First-principles data

Hf3SSe5 (space group P3m1), neutral Hf vacancy (V_{Hf}) (site 3 of 3), simulation box of 63 atoms / PBE+D3(BJ) / mean outward shift of the defect site's first shell of neighbours -0.043 Å / largest shift of a host atom 0.070 Å
L21 NbRu2Al, neutral Al vacancy (V_{Al}), simulation box of 32 atoms / SCAN / density of states within about 0.4 eV of the Fermi level 0.343 states/eV per atom
(010)-oriented CaMgSi surface (space group Pnma), 8.8 Å thick film / r²SCAN / electron affinity 2.90 eV
ordered Hf0.75Zr0.25O2 (space group Pmm2), substitutional Y impurity at the Hf site (Y_{Hf}) (site 1 of 2), 1/6 substitution / GGA-PBE (remark: doubtful: it includes the strain energy of another functional's geometry) / substitution energy 2.43 eV
(11-20)-oriented Si2CGe surface (space group R3m), 3.6 Å thick film / revPBE+D3(BJ) / theoretical smallest direct gap 1.061 eV
Ba2N (space group R-3m) / r²SCAN / volume 35.5 Å³ per atom; vs measured: volume = 35.03 Å³/atom (293 K, diffraction)
CuSe2 (space group Pnnm) / GGA-PBEsol / lattice constant a 4.974 Å / lattice constant b 6.112 Å / lattice constant c 3.724 Å / density 6.498 g/cm³ / mean distance to the nearest neighbour 2.417 Å / shortest distance between two atoms 2.363 Å; vs measured: a = 5.025, b = 6.194, c = 3.745 Å (diffraction, on the paper's own axes)
BaFe2HfO6 (space group R3) / RPBE / largest spin moment on one atom 3.858 μB